| formula | symmetry | case | experimental value | theory | remark | mean atomic volume [A^3/atom] |
|---|---|---|---|---|---|---|
| As₄Ga₃In | No. 8 | Cm configuration, 46% heteroatomic pairs | - | SevenNet-0+D3(BJ) (machine-learned potential) | - | 24.2 |
| BiCd₃P | No. 67 | at 2 GPa | - | SevenNet-0 (machine-learned potential) | doubtful: it relaxed to a cell whose proportions differ from the given one's by over 8% | 26.0 |
| RuCoNiSi6 | P3m1 | +2% biaxial strain in the (0001) plane | - | DFT-PBEsol | - | 13.7 |
| CrF₅Ga | No. 71 | - | - | DFT-PBEsol | - | 13.1 |
| HgSb₂Si | No. 160 | - | - | PBE+D3(BJ) | - | 29.9 |
| HfZrNbN3 | Imm2 | +2% uniaxial strain along [100] | - | DFT-PBE | - | 11.7 |
| cubic HfO₂ | No. 225 | - | volume = 11.15 Å³/atom (diffraction) | DFT-PBE | - | 10.7 |
| MgSc2O4 | I4/mmm | - | - | DFT-PBEsol | - | 10.7 |
| C₄GeSi₃ | No. 160 | - | - | optB88-vdW | doubtful: it relaxed to a cell whose proportions differ from the given one's by over 8% | 12.4 |
| CoNiPdRu | No. 47 | +1.5% (001) biaxial strain | - | PET-OMat-S (machine-learned potential) | - | 13.0 |
| TlBi | P4/mmm | - | - | r2SCAN+rVV10 | - | 30.8 |
| fcc Ta | - | - | Ta (P-421m): volume = 18.44 Å³/atom (295 K, diffraction) | DFT-PBEsol | - | 18.2 |
| B2 CoFe | No. 221 | - | volume = 11.66 Å³/atom (diffraction) | DFT (r2SCAN) | - | 11.4 |
| AuHfSeTe | No. 160 | at 8 GPa | - | PET-MAD-S 1.6 (machine-learned potential) | - | 21.6 |
| Pb₅Si₃ | No. 156 | at 2 GPa | - | DFT-PBE | - | 28.4 |
| Cu₂Fe₂Ni | No. 71 | - | - | EAM (force field) | - | 11.7 |
| AsIn₄P₃ | No. 6 | - | - | DFT-PBEsol | - | 26.1 |
| CRe₃Sn | No. 221 | - | - | DFT (r2SCAN) | - | 14.2 |
| Al₂GaO₆Y | No. 155 | R3 configuration, 75% heteroatomic pairs | - | MACE-MPA-0 (machine-learned potential) | - | 10.4 |
| NbSi4C3Ge2 | P3m1 | - | - | SevenNet-l3i5 (machine-learned potential) | - | 14.1 |
| Sn3SeTe2 | P-3m1 | - | - | PET-OMAD-S (machine-learned potential) | - | 29.3 |
| Ba₂HfO₆Ti | No. 225 | - | - | r2SCAN+rVV10 | - | 13.5 |
| Ge₄N₈SiSn | No. 6 | -1.6% uniaxial strain parallel to [100] | - | MACE-MPA-0+D3(BJ) (machine-learned potential) | - | 12.7 |
| Cu₄K₃Mo₄N₈Na | No. 119 | at 4.5 GPa | - | PET-OMAD-S (machine-learned potential) | - | 14.9 |